When the (010) face of CdNa [Pmmn, orthorhombic] (5.2 Å thick film) is calculated with LDA (remark: doubtful), the DOS near EF (about ±0.2 eV) is 0.444 states/eV per atom.

When a film with its surfaces parallel to the (100) planes of BiSn (around 9 angstroms thick, outermost tin swapped out for lead) is calculated with GGA-PBEsol (remark: doubtful), the DOS near EF (about ±0.2 eV) is 0.474 states/eV per atom.

We ran r2SCAN+rVV10 on an atomically thin sheet of 1T-chromium ditelluride [P-3m1, trigonal] (1L nanosheet) and found that its DOS near EF (about ±0.2 eV) is 0.409 states/eV per atom, its spin polarization ratio near the Fermi energy is 50.32 % and its largest local magnetic moment (spin contribution) is 3.042 Bohr magnetons.

We ran rSCAN on nickel (Ni) and found that its DOS near EF (about ±0.2 eV) is 1.244 states/eV per atom, its Fermi velocity averaged over the Fermi surface is 3.550 10⁵ m/s, its spin polarization ratio near the Fermi energy is -77.00 % and its largest local magnetic moment (spin contribution) is 0.793 Bohr magnetons. Experimentally, it has an ordered moment of 0.62 μB (for Ni, neutron scattering).

We ran GGA-PBE on the (0001) face of silver (Ag) [R-3m, rhombohedral] (14.6 Å thick film) and found that its DOS near EF (about ±0.2 eV) is 0.302 states/eV per atom.

We ran LDA on the (110) face of VTaC2 [P4/mmm, tetragonal] (10.8 Å thick film) and found that its DOS near EF (about ±0.2 eV) is 0.534 states/eV per atom.

When the (100) surface of TaVP2 [Imm2] (4.8 Å film) is calculated with GGA-PBE, the DOS near EF (about ±0.2 eV) is 1.080 states/eV per atom.

When the (001) face of beta-tin silicon (22.4 Å thick film) is calculated with GGA-PBEsol, the DOS near EF (about ±0.2 eV) is 0.375 states/eV per atom.